DFT results

tetragonal SrCuSF [#129] by DFT (LDA) => volume 16 Å³ per atom; vs experimental value: volume 16.94 Å³/atom (diffraction)